First-principles data

Within vdW-DF2, alpha-SbO₂ is found to have a lattice parameter along the a axis of 5.676 Å, a cell parameter along the b axis of 4.998 Å and a c-axis lattice parameter of 12.170 Å. Measurements on SbO2 (Pna21) find a = 5.436, b = 4.81, c = 11.76 Å (diffraction, on the paper's own axes).
type-II clathrate Na₃Si₁₇ was studied in rVV10, where its lattice parameter along the a axis equals 14.855 Å. Experiment gives it a = 14.717 Å (single crystal, X-ray diffraction from).
Within vdW-DF3-opt2, intermetallic CaBi₂ (#63) is found to have a lattice parameter along the a axis of 4.732 Å, a cell parameter along the b axis of 17.013 Å and a c-axis lattice parameter of 4.538 Å. Measurements on it find a = 4.697, b = 17.069, c = 4.613 Å (diffraction, on the paper's own axes).
B1 LaSb was studied in DFT (PBEsol), where its lattice parameter along the a axis equals 6.452 Å. Experimentally, LaSb (Fm-3m) has a = 6.48 Å (NaCl type (B1)).
FeB-type TiSi was studied in rev-vdW-DF2, where its lattice parameter along the a axis equals 6.511 Å, its cell parameter along the b axis equals 3.636 Å and its c-axis lattice parameter equals 4.990 Å. Experiment gives it a = 6.55, b = 3.64, c = 4.99 Å (published cell of synthetic TiSi, on the paper's own axes).
eulytine-type Bi₄Ge₃O₁₂ was studied in revPBE, where its lattice parameter along the a axis equals 10.853 Å. Measurements on it find a = 10.513 Å (X-ray diffraction).
Lu₅Si₃ (lutetium silicide) (#193) was studied in DFT-LDA, where its lattice parameter along the a axis equals 8.042 Å and its c-axis lattice parameter equals 5.973 Å. In experiments on Lu5Si3 (P63/mcm), a = 8.21, c = 6.14 Å (Mn5Si3 type).
intermetallic LaRh (#63) was studied in optB86b-vdW, where its lattice parameter along the a axis equals 3.950 Å, its cell parameter along the b axis equals 11.215 Å and its c-axis lattice parameter equals 4.184 Å.
infinite-layer LaNiO₂ was studied in BLYP, where its lattice parameter along the a axis equals 4.021 Å and its c-axis lattice parameter equals 3.436 Å. As measured, it has a = 3.958, c = 3.363 Å (infinite-layer tetragonal, 300 K, powder XRD).
Within r2SCAN+rVV10, alpha-Sc is found to have a lattice parameter along the a axis of 3.278 Å and a c-axis lattice parameter of 5.316 Å. In experiments on it, a = 3.308, c = 5.267 Å (hcp, 298 K).
Within r2SCANh, LaPdBi (F-43m) is found to have a lattice parameter along the a axis of 6.913 Å. Experiment gives it a = 6.82 Å.
buetschliite (K₂Ca(CO₃)₂) was studied in DFT (PBEsol), where its lattice parameter along the a axis equals 5.364 Å and its c-axis lattice parameter equals 18.022 Å. When it is measured, a = 5.38, c = 18.12 Å (bütschliite).
BaAl₄Se₇ (barium aluminum selenide) (#7) was studied in r2SCAN meta-GGA, where its lattice parameter along the a axis equals 7.696 Å, its cell parameter along the b axis equals 6.575 Å, its c-axis lattice parameter equals 14.841 Å and its unit cell parameter beta equals 121.03 °.
hessite (Ag₂Te) was studied in PBE0, where its lattice parameter along the a axis equals 8.053 Å, its cell parameter along the b axis equals 4.506 Å, its c-axis lattice parameter equals 9.065 Å and its unit cell parameter beta equals 121.77 °. Experimentally, it has a = 8.162, b = 4.467, c = 8.973 Å (monoclinic beta phase, P21/c setting, on the paper's own axes).
D022 VNi₃ (#139) was studied in BLYP, where its lattice parameter along the a axis equals 3.579 Å and its c-axis lattice parameter equals 7.318 Å. In experiments on it, a = 3.55 Å (TiAl3 type (DO22)).
Cs (Im-3m) was studied in vdW-DF-cx, where its lattice parameter along the a axis equals 6.034 Å. Experiment gives it a = 6.14 Å (bcc, 263 K).
CaAlSiN3 (Cc) was studied in AM05, where its lattice parameter along the a axis equals 9.866 Å, its cell parameter along the b axis equals 5.654 Å, its c-axis lattice parameter equals 5.035 Å and its unit cell parameter beta equals 90.13 °.
D022 VAl3 (I4/mmm) was studied in r2SCAN0, where its lattice parameter along the a axis equals 3.717 Å and its c-axis lattice parameter equals 8.207 Å. As measured, it has a = 3.78, c = 8.321 Å (D022).
Within PBE+D3, K1 P3 Si2 (#15) is found to have a lattice parameter along the a axis of 10.076 Å, a cell parameter along the b axis of 10.075 Å, a c-axis lattice parameter of 20.944 Å and a unit cell parameter beta of 96.91 °.
Pb3Bi2S6 (Cmcm) was studied in HSE06 hybrid DFT (remark: it relaxed far from the starting structure), where its lattice parameter along the a axis equals 4.103 Å, its cell parameter along the b axis equals 13.523 Å and its c-axis lattice parameter equals 20.768 Å. In experiments on it, a = 4.09, b = 13.58, c = 20.51 Å (diffraction, on the paper's own axes).
NiAs-type PtSn (#194) was studied in RPBE, where its lattice parameter along the a axis equals 4.215 Å and its c-axis lattice parameter equals 5.543 Å. Experimentally, PtSn (P63/mmc) has a = 4.103, c = 5.428 Å (NiAs type).
Within PBE0, demicheleite-(I) (BiSI) (remark: it relaxed far from the starting structure) is found to have a lattice parameter along the a axis of 8.797 Å, a cell parameter along the b axis of 4.175 Å and a c-axis lattice parameter of 10.960 Å. When BiSI (Pnma) is measured, a = 8.46, b = 4.14, c = 10.15 Å (diffraction, on the paper's own axes).
Within r2SCAN meta-GGA, tetragonal CsAuCl₃ perovskite (#139) is found to have a lattice parameter along the a axis of 7.456 Å and a c-axis lattice parameter of 10.979 Å. Experiment gives CsAuCl3 (I4/mmm) a = 7.49, c = 10.87 Å (tetragonal perovskite superlattice).
HfAu (P4/nmm) was studied in BEEF-vdW, where its lattice parameter along the a axis equals 3.517 Å and its c-axis lattice parameter equals 6.423 Å. In experiments on it, a = 3.46 Å (TiCu type (B11)).
Within PBE+D3, Bi2 Cl8 Hg3 S2 (#12) is found to have a lattice parameter along the a axis of 13.071 Å, a cell parameter along the b axis of 7.442 Å, a c-axis lattice parameter of 9.314 Å and a unit cell parameter beta of 117.51 °. In experiments on it, a = 12.938, b = 7.383, c = 9.261 Å (on the paper's own axes).
Within vdW-DF-cx, gamma-InSe is found to have a lattice parameter along the a axis of 4.018 Å and a c-axis lattice parameter of 25.003 Å. Experimentally, it has a = 4.002, c = 24.961 Å (γ, single crystal).
Within BLYP, CaFe2O4-type SrIn₂O₄ is found to have a lattice parameter along the a axis of 10.098 Å, a cell parameter along the b axis of 3.353 Å and a c-axis lattice parameter of 11.777 Å. As measured, SrIn2O4 (Pnma) has a = 9.809, b = 3.265, c = 11.449 Å (diffraction, on the paper's own axes).
Cu2Sb-type Mn₂Sb was studied in AM05, where its lattice parameter along the a axis equals 3.885 Å and its c-axis lattice parameter equals 5.939 Å. In the lab, Mn2Sb (P4/nmm) shows a = 4.088 Å (tetragonal).
weissbergite (TlSbS₂) was studied in SCAN, where its lattice parameter along the a axis equals 6.198 Å, its cell parameter along the b axis equals 6.429 Å, its c-axis lattice parameter equals 11.853 Å, its interaxial angle alpha equals 101.50 °, its unit cell parameter beta equals 97.21 ° and its γ equals 104.15 °. In the lab, it shows a = 6.123, b = 6.293, c = 11.838 Å (on the paper's own axes).
sinoite (Si₂ON₂) was studied in HSE06 hybrid DFT, where its lattice parameter along the a axis equals 8.888 Å, its cell parameter along the b axis equals 5.507 Å and its c-axis lattice parameter equals 4.858 Å. Experimentally, Si2ON2 (Cmc21) has a = 8.891, b = 5.478, c = 4.83 Å (diffraction, on the paper's own axes).
Within r2SCAN meta-GGA, GaCl3 (C2/m) is found to have a lattice parameter along the a axis of 12.616 Å, a cell parameter along the b axis of 6.997 Å, a c-axis lattice parameter of 7.249 Å and a unit cell parameter beta of 126.79 °.
Fe2P-type Pt₂Ge (#189) was studied in LAK, where its lattice parameter along the a axis equals 6.760 Å and its c-axis lattice parameter equals 3.673 Å. As measured, Pt2Ge (P-62m) has a = 6.68, c = 3.53 Å (Fe2P type).